## NbCu in No. 194
PET-OMAD-S (machine-learned potential) results
volume per atom: 16.1 Å^3/atom

## NbRh in No. 123
optB88-vdW results
volume per atom: 15.8 Å^3/atom
experiment: volume 15.38 Å³/atom (diffraction)

## In3GaP4 in No. 115
SCAN results
calculated lowest direct bandgap: 1.138 eV
experiment: In0.75Ga0.25P (P63mc): band gap 1.6 eV (nanostructure, 10 K, photoluminescence assigned to band-to-band emission)

## AlB2-type ScB2 in No. 191, (10-10) in-plane biaxial strain of -0.8%
optB88-vdW results
near-Fermi-level density of states (DOS, window half-width ≈ 0.2 eV): 0.299 states/eV per atom
mean Fermi speed: 5.902 10⁵ m/s

## cooperite (PtS)
GW (G₀W₀@PBE) results
calculated lowest direct bandgap: 1.335 eV
experiment: optical gap 0.8 eV (300 K, direct)

## CuAl in No. 187
DFT (PBE) results
near-Fermi-level density of states (DOS, window half-width ≈ 0.2 eV): 0.241 states/eV per atom
mean Fermi speed: 8.500 10⁵ m/s

## zinc-blende ZnSe in No. 216, (111) in-plane biaxial strain of +2%
DFT (PBEsol) results
lattice constant a: 5.682 Å
density: 5.230 g cm⁻³
mean nearest-neighbour distance: 2.443 Å
minimum first-shell distance around Se: 2.443 Å
first-shell Se bond distance (max.): 2.467 Å
relative change in the (111) interplanar spacing: -1.287 %
experiment: unstrained ZnSe (F-43m): a = 5.668 Å (300 K), density 5.27 g/cm³ (300 K)

## AlB2-type YB2 in P6/mmm
DFT (PBE) results
near-Fermi-level density of states (DOS, window half-width ≈ 0.2 eV): 0.323 states/eV per atom
mean Fermi speed: 6.044 10⁵ m/s

## NbMoSi4 in Cmmm
DFT (PBEsol) results
bulk modulus K: 200 GPa

## W in No. 229
r2SCAN meta-GGA results
volume per atom: 16.0 Å^3/atom
experiment: volume 15.85 Å³/atom (298 K, diffraction)

## rock-salt ZrN in No. 225, (001) in-plane biaxial strain of -1.5%
DFT (PBEsol) results
product of resistivity and electron mean free path in the ab plane: 6.372 10⁻¹⁶ Ω m²
out-of-plane (c-axis) ρλ product: 6.604 10⁻¹⁶ Ω m²
E_strain: 11.39 meV/atom
average in-plane normal stress (+ tensile, − compressive): -10.76 GPa

## Heusler ScPd2In in No. 225
DFT-LDA results
remark: without LO-TO splitting
highest optical phonon frequency at Γ: 220 cm^-1

## Ti3CN2 in No. 139
DFT (PBEsol) results
out-of-plane (c-axis) ρλ product: 11.46 10⁻¹⁶ Ω m²

## WRuSi in No. 216
PET-OMAD-S (machine-learned potential) results
remark: without LO-TO splitting
highest optical phonon frequency at Γ: 305 cm^-1

## L10 NiZn
AM05 results
volume per atom: 11.5 Å^3/atom
experiment: volume 12.19 Å³/atom (diffraction)

## 1T-SnSSe, (0001) in-plane biaxial strain of +2%
HSE06 hybrid DFT results
calculated lowest direct bandgap: 1.528 eV

## hexagonal La2O3, at 8 GPa
vdW-DF-cx results
volume per atom: 15.2 Å^3/atom
experiment: La2O3 (Ia-3) at ambient pressure: volume 18.62 Å³/atom (diffraction)

## LiF in No. 225
WC results
electron band mass: 0.89 m_0

## AlAg in No. 129
DFT (PBEsol) results
near-Fermi-level density of states (DOS, window half-width ≈ 0.2 eV): 0.385 states/eV per atom
mean Fermi speed: 8.859 10⁵ m/s

## GeSiC2 in No. 115
DFT (PBEsol) results
lattice constant a: 3.156 Å
cell length c: 4.454 Å
density: 4.668 g cm⁻³
mean nearest-neighbour distance: 1.915 Å

## delafossite CuScO2 in No. 166
BLYP results
calculated band gap: 2.44 eV
experiment: optical gap 3.88 eV (3-layer polytype, powder, UV-vis absorption spectra)

## ScInN2 in P-4m2
DFT (PBE) results
harmonic mean of the directional hole effective masses: 1.159 m_0
modulus of rigidity (Hill average): 45.00 GPa
isotropic Young's modulus in the Voigt–Reuss–Hill (VRH) scheme: 121.0 GPa
elastic stiffness c11: 219.2 GPa
elastic stiffness c12: 65.61 GPa

## B1 TaC, at 4 GPa
r2SCAN meta-GGA results
near-Fermi-level density of states (DOS, window half-width ≈ 0.2 eV): 0.299 states/eV per atom
mean Fermi speed: 10.09 10⁵ m/s
direction-averaged ω_p: 8.501 eV
bulk resistivity × MFP, directional mean: 6.952 10⁻¹⁶ Ω m²
experiment: TaC (Fm-3m) at ambient pressure: plasma energy 7.9 eV (fit to optical phase data)

## Zn2STe in No. 115, (001) in-plane biaxial strain of +3%
Stillinger-Weber (force field) results
volume per atom: 24.8 Å^3/atom

## rock-salt SrO, at 9 GPa
DFT (PBEsol) results
modulus of rigidity (Hill average): 69.57 GPa
isotropic Young's modulus in the Voigt–Reuss–Hill (VRH) scheme: 177.8 GPa
elastic stiffness c11: 274.2 GPa
elastic stiffness c12: 62.92 GPa
elastic stiffness c44: 52.26 GPa
experiment: SrO (Fm-3m) at ambient pressure: Young's modulus 142.3 GPa (300 K, Hill average of single-crystal elastic constants), C44 59.3 GPa (single crystal, 240 K); SrO (cubic, Fm-3m) at ambient pressure: shear modulus 59 GPa (polycrystal, 293 K), C11 160.1 GPa (single crystal, 300 K); SrO (rock salt, Fm-3m) at ambient pressure: C12 43.5 GPa (single crystal)

## B2 MgAg in Pm-3m
DFT (PBEsol) results
bulk modulus K: 73 GPa
experiment: bulk modulus 66.2 GPa (beta', single crystal, 250 K, from single-crystal elastic constants)

## SnN3 in No. 166
RPBE results
formation enthalpy: 1.13 eV/atom

## NbWC in No. 129
PET-MAD-S 1.6 (machine-learned potential) results
frequency of the lowest Γ-point optical mode (negative values denote imaginary frequencies): 107.0 cm^-1

## TiV2CN2 in P-6m2
SevenNet-0 (machine-learned potential) results
remark: without LO-TO splitting
highest optical phonon frequency at Γ: 595 cm^-1

## rock-salt MgSe
HSE06@PBE results
calculated band gap: 2.73 eV
experiment: MgSe (zincblende, F-43m): band gap 4.0 eV

## Na3LiI4 in Pm-3m
PBE+D3 results
remark: doubtful: the cell and its end members may not have kept one structure
mixing energy relative to NaI and LiI in the Fm-3m structure: 15.95 meV/atom

## defect chalcopyrite CdGa2S4
DFT (PBEsol) results
remark: without LO-TO splitting
highest optical phonon frequency at Γ: 359 cm^-1
experiment: highest zone-centre phonon 363 cm⁻¹ (single crystal, room-temperature Raman)